{"formula": "WMo3Se4Te4", "sg": "Imm2", "case": "+1.5% biaxial strain in the (010) plane", "xc": "DFT (PBE)", "CBM effective mass [m₀]": 0.64}
{"formula": "B20 MnSi", "sg": "P213", "case": "-1.5% biaxial strain in the (001) plane, other dimensions held", "xc": "DFT (PBEsol)", "calculated band-gap energy [eV]": 0.00, "expt.": "unstrained MnSi (P213): band gap = 0 eV (a metal, no gap)"}
{"formula": "KLaO2", "sg": "R-3m", "xc": "DFT (PBE)", "calculated band-gap energy [eV]": 3.84}
{"formula": "Li2SbOF5", "sg": "P31", "case": "+1.6% biaxial strain in the (0001) plane", "xc": "MACE-MPA-0 (machine-learned potential)", "volume per atom [Å³ per atom]": 12.2}
{"formula": "W4N3", "sg": "I4/mmm", "case": "at 4 GPa", "xc": "DFT (r2SCAN)", "volumetric strain [%]": -1.111}
{"formula": "Sb2S3", "sg": "C2/m", "xc": "PBE+D3(BJ)", "volume per atom [Å³ per atom]": 23.8, "expt.": "Sb2S3 (Pnma): volume = 24.25 Å³/atom (173 K, diffraction)"}
{"formula": "hexagonal close-packed Pd", "xc": "DFT (r2SCAN)", "N(E) within ~0.2 eV of EF [states/eV per atom]": 2.309}
{"formula": "BiLiO3", "sg": "#148", "xc": "DFT (r2SCAN)", "volume per atom [Å³ per atom]": 12.4}
{"formula": "MAX-phase Nb2CGa", "xc": "DFT (r2SCAN)", "calculated density [g/cm³]": 7.686, "average nearest-neighbor distance [Å]": 2.345, "unit cell dimension a [Å]": 3.139, "unit cell dimension c [Å]": 13.55, "mean distance d_avg of the 6 nearest atoms from the Ga site [Å]": 2.825, "expt.": "density = 7.73 g/cm³ (theoretical density from lattice parameters), a = 3.13 Å (H phase (Cr2AlC type))"}
{"formula": "Ni3RuGe3Si", "sg": "#6", "case": "-2.4% equibiaxial strain in (001)", "xc": "SevenNet-0 (machine-learned potential)", "energy relative to the unstrained structure [meV/atom]": 6.238, "average in-plane stress (σxx + σyy)/2 (tensile > 0) [GPa]": -3.131}
{"formula": "Ni3PtCo3Fe", "sg": "#25", "case": "+1.2% strain applied along the [010] axis", "xc": "MACE-MPA-0 (machine-learned potential)", "energy relative to the unstrained structure [meV/atom]": 1.656, "uniaxial stress σ (positive in tension) [GPa]": 3.718}
{"formula": "tetragonal TiPbO3", "case": "+1% equibiaxial strain in (001)", "xc": "DFT (PBEsol)", "volume per atom [Å³ per atom]": 12.5, "expt.": "unstrained TiPbO3 (P4mm): volume = 12.67 Å³/atom (158 K, diffraction)"}
{"formula": "NbBiTe2", "sg": "#164", "xc": "PET-OMAD-S (machine-learned potential)", "remark": "without LO-TO splitting", "highest optical phonon frequency at Γ [cm⁻¹]": 249}
{"formula": "AlInO3", "sg": "#194", "case": "-1% equibiaxial strain in (10-10)", "xc": "DFT-LDA", "energy relative to the unstrained structure [meV/atom]": 2.370, "average in-plane stress (σxx + σyy)/2 (tensile > 0) [GPa]": -3.300}
{"formula": "Nb3TaAs2P2", "sg": "#8", "case": "+1% equibiaxial strain in (001)", "xc": "DFT (r2SCAN)", "remark": "doubtful", "N(E) within ~0.2 eV of EF [states/eV per atom]": 0.150}
{"formula": "AlGa3As4", "sg": "#38", "case": "-3% strain applied along the [001] axis", "xc": "DFT (PBE)", "hole effective mass (harmonic mean over directions) [m₀]": 0.073, "energy relative to the unstrained structure [meV/atom]": 4.892, "uniaxial stress σ (positive in tension) [GPa]": -2.092}
{"formula": "Cr2WTaN2", "sg": "#99", "xc": "PET-OMat-S (machine-learned potential)", "Voigt–Reuss–Hill shear modulus [GPa]": 146.8, "E_VRH [GPa]": 379.5, "elastic constant C11 [GPa]": 509.1, "elastic constant C12 [GPa]": 334.5, "elastic constant C13 [GPa]": 143.0, "elastic constant C33 [GPa]": 513.9}
{"formula": "MoCl3", "case": "isolated sheet, biaxial in-plane strain ε = +3.6%", "xc": "DFT (PBE)", "remark": "doubtful", "E_vac − E_CBM [eV]": 5.01}
{"formula": "Zn2CdMgS4", "sg": "#6", "xc": "DFT (PBEsol)", "hole effective mass (harmonic mean over directions) [m₀]": 0.505}
{"formula": "Hf3S4Se2", "sg": "#164", "xc": "PBE+D3(BJ)", "softest optical mode frequency at q = 0 (negative if unstable) [cm⁻¹]": 20.48}
{"formula": "Cu7InO4", "sg": "#12", "xc": "DFT (PBE)", "remark": "without LO-TO splitting", "highest optical phonon frequency at Γ [cm⁻¹]": 626}
{"formula": "AuNi2Sn", "sg": "P-6m2", "xc": "DFT (PBEsol)", "formation energy [eV per atom]": 0.00}
{"formula": "Ga2InB3As2P4", "sg": "#1", "xc": "DFT (PBEsol)", "calculated band-gap energy [eV]": 0.00}
{"formula": "SnZrBa2O6", "sg": "#225", "case": "with the lattice vectors of Ba2TiSnO6", "xc": "WC", "remark": "doubtful", "CBM effective mass [m₀]": 1.03}